{"compound": "C15 ZrFe2", "method": "EAM (force field)", "remark": "without LO-TO splitting", "highest-frequency Γ mode without LO–TO splitting [cm-1]": 399}
{"compound": "Bi2 Ni2 S3 Se3", "space_group": "R3", "method": "DFT-LDA", "remark": "doubtful: it includes the strain energy of another functional's geometry", "formation energy per atom [eV atom⁻¹]": -0.3}
{"compound": "NiCu2Zn intermetallic", "space_group": "P4/mmm", "method": "GGA-PBEsol", "average DOS within approximately ±0.2 eV of the Fermi level [states/eV per atom]": 0.280, "mean Fermi velocity ⟨v_F⟩ [10⁵ m/s]": 6.338, "ħω_p (directional average) [eV]": 5.877, "ω_p (basal plane) [eV]": 6.488, "intraband plasma energy for polarisation parallel to the c axis [eV]": 4.408, "product of resistivity and electron mean free path, averaged over directions [10⁻¹⁶ Ω m²]": 11.37}
{"compound": "Ga3 P1 Sb2", "space_group": "Imm2", "system": "with the lattice vectors of Ga3AsSb2", "method": "GGA-PBE", "lowest zone-centre optic mode frequency (negative when imaginary) [cm-1]": 57.93}
{"compound": "molybdenum titanium nitride MoTiN2", "space_group": "P4/mmm", "method": "PET-OMat-S (machine-learned potential)", "remark": "without LO-TO splitting", "highest-frequency Γ mode without LO–TO splitting [cm-1]": 456}
{"compound": "A15 V3Ge", "method": "r2SCAN meta-GGA", "remark": "doubtful: it includes the strain energy of another functional's geometry", "formation energy per atom [eV atom⁻¹]": -0.4, "experiment": "formation enthalpy = -141.2 kJ/mol (cubic, 298 K)"}
{"compound": "cubic CaTiO3", "space_group": "Pm-3m", "system": "at 1.5 GPa", "method": "HSEsol", "calculated band-gap energy [eV]": 3.3, "experiment": "CaTiO3 (Pnma) at ambient pressure: band gap = 3.62 eV"}
{"compound": "yttrium scandium indium nitride Y2Sc2InN5", "space_group": "P1", "system": "53% unlike-species pairs, P1 ordering", "method": "MACE-MPA-0 (machine-learned potential)", "formation energy per atom [eV atom⁻¹]": -1.4}
{"compound": "hexagonal close-packed Tl", "system": "-1% biaxial strain parallel to (0001)", "method": "GGA-PBEsol", "remark": "doubtful: the k-mesh, or the interpolation on it, may be too coarse", "mean atomic volume [Å^3/atom]": 29, "experiment": "unstrained Tl (P63/mmc): volume = 28.04 Å³/atom (5 K, diffraction)"}
{"compound": "ordered Sn0.75Si0.25", "space_group": "P3m1", "system": "under uniaxial strain of -2.25% in the [0001] direction", "method": "DFT-LDA", "average DOS within approximately ±0.2 eV of the Fermi level [states/eV per atom]": 0.098}
{"compound": "VCrBr6", "system": "sheet", "method": "GGA-PBEsol", "net magnetization [μB per atom]": 0.6}
{"compound": "strontium bismuth hydride Sr2BiH", "space_group": "P4/mmm", "method": "GGA-PBEsol", "mean atomic volume [Å^3/atom]": 30}
{"compound": "TlIn2 intermetallic", "space_group": "P6/mmm", "system": "with the lattice vectors of TlBi2", "method": "GGA-PBEsol", "mean NN distance [Å]": 3.282, "mean bond length between the In site and its 11 nearest neighbours [Å]": 3.486}
{"compound": "Co6 Ge2 Mg1 Si4", "space_group": "P3m1", "system": "-2% biaxial strain parallel to (0001)", "method": "GGA-PBEsol", "unit cell dimension a [Å]": 4.798, "lattice constant c [Å]": 7.532, "D_calc [g/cm³]": 7.027, "mean NN distance [Å]": 2.352, "shortest Ge–neighbor distance in the first coordination shell [Å]": 2.363, "longest center-to-vertex distance in the Ge coordination polyhedron [Å]": 2.558}
{"compound": "B2 N1 P1", "space_group": "P3m1", "system": "under uniaxial strain of -1% in the [1-100] direction", "method": "GGA-PBEsol", "lowest zone-centre optic mode frequency (negative when imaginary) [cm-1]": 267.4}
{"compound": "ordered SnSe0.75S1.25", "space_group": "Cm", "method": "PBE+D3(BJ)", "D_calc [g/cm³]": 5.089, "mean NN distance [Å]": 2.620, "unit cell dimension a [Å]": 12.92, "unit cell dimension b [Å]": 7.466, "lattice constant c [Å]": 5.901, "cell angle beta (conventional cell) [°]": 90.28}
{"compound": "ordered Cd0.5Zn0.5O", "space_group": "I4_1/amd", "method": "r2SCAN meta-GGA", "mean atomic volume [Å^3/atom]": 12}
{"compound": "zinc-blende AlAs", "system": "+0.75% biaxial strain parallel to (001)", "method": "GGA-PBE", "remark": "without LO-TO splitting", "highest-frequency Γ mode without LO–TO splitting [cm-1]": 343, "experiment": "unstrained AlAs (zinc blende, F-43m): highest zone-centre phonon = 363 cm⁻¹ (Raman)"}
{"compound": "V2Se5", "space_group": "Cmmm", "method": "GGA-PBEsol", "mean atomic volume [Å^3/atom]": 25}
{"compound": "niobium molybdenum sulfide NbMoS4", "space_group": "P-6m2", "system": "under 0.5 GPa", "method": "optB88-vdW", "mean atomic volume [Å^3/atom]": 19}
{"compound": "WHfSTe3", "system": "sheet", "method": "PET-OMAD-S (machine-learned potential)", "mean in-plane stiffness (2D Young's modulus) [N/m]": 56.67}
{"compound": "indium gallium aluminum phosphide InGa3AlP5", "space_group": "R3m", "system": "+0.75% biaxial strain parallel to (0001)", "method": "r2SCAN meta-GGA", "direction-averaged hole mass m_h (harmonic mean) [m_0]": 0.298, "strain energy [meV per atom]": 1.376, "mean biaxial stress (tension positive) [GPa]": 1.361}
{"compound": "sodium lanthanum titanium oxide Na2La2Ti3O10", "space_group": "I4/mmm", "method": "GGA-PBE", "calculated direct band gap [eV]": 2.262, "experiment": "band gap = 3.5 eV (powder)"}
{"compound": "lithium lanthanum cadmium antimonide LiLaCdSb2", "space_group": "Pmmm", "method": "GGA-PBEsol", "D_calc [g/cm³]": 6.602, "mean NN distance [Å]": 2.988, "unit cell dimension a [Å]": 4.256, "unit cell dimension b [Å]": 4.309, "lattice constant c [Å]": 6.881, "Sb-site bond distance averaged over the first neighbor shell [Å]": 2.886}
{"compound": "Co2PdNi", "space_group": "Pmmm", "method": "GGA-PBEsol", "net magnetization [μB per atom]": 1.2}
{"compound": "cadmium rhodium oxide CdRh2O4", "space_group": "Fd-3m", "method": "r2SCAN meta-GGA", "m_e* [m_0]": 0.55}
{"compound": "Ge1 O8 Si1 Sn2", "space_group": "Cmmm", "system": "-0.5% biaxial strain parallel to (010)", "method": "MACE-MPA-0 (machine-learned potential)", "strain energy [meV per atom]": 1.039, "mean biaxial stress (tension positive) [GPa]": -3.170}
{"compound": "ordered SnS0.125Te0.875", "space_group": "Pmmm", "method": "GGA-PBEsol", "mean atomic volume [Å^3/atom]": 30}
{"compound": "In6GaAlN8", "space_group": "P3m1", "system": "-3% uniaxial strain along [0001]", "method": "PBE+D4", "direction-averaged hole mass m_h (harmonic mean) [m_0]": 0.190}
{"compound": "Sc2Se2Te", "system": "sheet", "method": "GLLB-SC", "direction-averaged hole mass m_h (harmonic mean) [m_0]": 0.363}
{"compound": "bismuth lead tin oxide Bi2PbSnO6", "space_group": "R-3", "method": "rSCAN", "remark": "doubtful", "direction-averaged hole mass m_h (harmonic mean) [m_0]": 0.949}
{"compound": "Se5 Te3 Ti3 W1", "space_group": "P3m1", "method": "rVV10", "mean atomic volume [Å^3/atom]": 24}